Computed values

Formula & Symmetry & Case & Theory & Mean atomic volume [Å³/atom] & experimental value \\
\hline
tetragonal TiNi$_3$In$_2$ & P4/mmm & - & DFT-r2SCAN & 14.5 & - \\
Al5N3PAs & Imm2 & - & DFT-PBEsol & 14.1 & - \\
trigonal ScInAlN$_3$ & P3m1 & - & DFT-PBEsol & 10.7 & - \\
cubic BaY$_3$Pd & Pm$\bar{3}$m & - & PET-OMat-S (machine-learned potential) & 35.3 & - \\
trigonal HfV$_3$Ga$_2$N$_2$ & P3m1 & - & DFT-r2SCAN & 12.5 & - \\
orthorhombic Al$_4$N$_2$PAs & Pmm2 & - & DFT-PBEsol & 15.1 & - \\
rhombohedral VSiO$_2$ & R$\bar{3}$m & - & DFT-PBEsol & 9.5 & - \\
tetragonal Ag$_2$CdSe$_4$ & I4$_1$/a & - & HSE12 & 23.1 & - \\
trigonal InAl$_2$N$_3$ & P$\bar{3}$m1 & under an applied pressure of 6 GPa & DFT-r2SCAN & 9.5 & - \\
rhombohedral Cu$_3$Pt & R$\bar{3}$m & - & DFT-r2SCAN & 12.8 & - \\
anatase-type SnO2 & I41/amd & - & DFT-r2SCAN & 13.7 & SnO2 (P42/mnm): volume = 11.91 Å³/atom (diffraction) \\
monoclinic BaMnSO & P2$_1$/m & - & DFT-HSE06 & 20.4 & - \\